ErZn5 (P63/mmc): calculated and measured properties

Volume. Experiment gives 17.28 Å³/atom (diffraction). Calculations give 16.36 Å³/atom with r2SCAN meta-GGA.